compound; symmetry; functional; shear modulus [GPa]; tensile modulus [GPa]; lab value
Hf2NbC3; P-3m1, trigonal; r²SCAN; 208; 496; -
KCu2Se2; I4/mmm, tetragonal; r²SCAN; 16; 42; -
Ag2NiGeO4; P2/m; r2SCAN+U; 47; 129; -
Bi2S3 (bismuth trisulfide); R-3m, rhombohedral; r2SCAN+D4; 20; 50; Bi2S3 (Pnma): Young's modulus = 41.5 GPa